Simulation summary

| compound | space group | theory | remark | result | observed |
|---|---|---|---|---|---|
| CuMgF5 | C2/c | r2SCAN with independent particles and HSE06's gap, where absorption reaches 1 per μm | by direct transitions alone, 0.05 eV above the indirect gap | absorption onset (α = 1 μm⁻¹) 3.36 eV | - |
| 1T-palladium ditelluride | - | r2SCAN+rVV10, from the Fermi surface | - | mean free-carrier plasma frequency ωpl 5.54 eV | plasma energy = 4.5 eV (in the basal plane, 10 K, infrared reflectivity) |
| stannite-type copper manganese tin sulfide | - | r2SCAN+rVV10 | - | E_form -0.60 eV/atom | - |
| Li2SrGeS4 | I-42m | rev-vdW-DF2 | - | volume per atom 20.8 Å³ per atom | volume = 20.73 Å³/atom (293 K, diffraction) |